Computed values

When Cs₂ReCl₆ (Fm-3m, No. 225) is calculated with GGA-PBE, the V/N is 33.3 Å³ per atom. As measured, Cs2ReCl6 (Fm-3m) has a volume of 29.96 Å³/atom (diffraction). We ran r2SCAN+U on FeF₃ (Pmmm, No. 47) and found that its V/N is 14.8 Å³ per atom. Experimentally, FeF3 (R-3c) has a volume of 12.98 Å³/atom (diffraction). When MnFeCoNi (P4mm, No. 99) is calculated with r²SCAN, the V/N is 11.9 Å³ per atom. When YbMn₂Sb₂ (P-3m1, No. 164) is calculated with r²SCAN, the V/N is 25.6 Å³ per atom. Experimentally, it has a volume of 26.35 Å³/atom (diffraction). We ran r2SCAN+rVV10 on Ge(SO₄)(TeO₃) (P3, No. 143) and found that its V/N is 12.9 Å³ per atom. When Bi₃SbF₁₂ (Pm, No. 6) is calculated with r²SCAN, the V/N is 14.1 Å³ per atom. We ran GGA-PBE on CrAsS₄ (C2/m, No. 12) and found that its V/N is 24.8 Å³ per atom. When RbNaCu₂Se₄ (P4/m, No. 83) is calculated with r²SCAN, the V/N is 25.1 Å³ per atom. We ran HSEsol on Rb₂TlScI₆ (Fm-3m, No. 225) and found that its V/N is 45.8 Å³ per atom. We ran GGA-PBE on Ta₃RuB₄ (Immm, No. 71) and found that its V/N is 11.7 Å³ per atom. When BaMgAsH (P6₃mc, No. 186) is calculated with GGA-PBE, the V/N is 23.5 Å³ per atom. We ran r2SCAN+rVV10 on RbAlSe2 (C2/c) and found that its V/N is 30.7 Å³ per atom. We ran GGA-PBE on SrNbN2 (R-3m) (no spin) and found that its V/N is 13.4 Å³ per atom. When TlLuTe₂ (R-3m, No. 166) is calculated with GGA-PBE, the V/N is 34.3 Å³ per atom. When AgInTe₂ (I-42d, No. 122) is calculated with GGA-PBEsol, the V/N is 33.0 Å³ per atom. Experimentally, it has a volume of 33.02 Å³/atom (diffraction). We ran r2SCAN+rVV10 on NaYZn₂Se₄ (R-3m, No. 166) and found that its V/N is 24.1 Å³ per atom.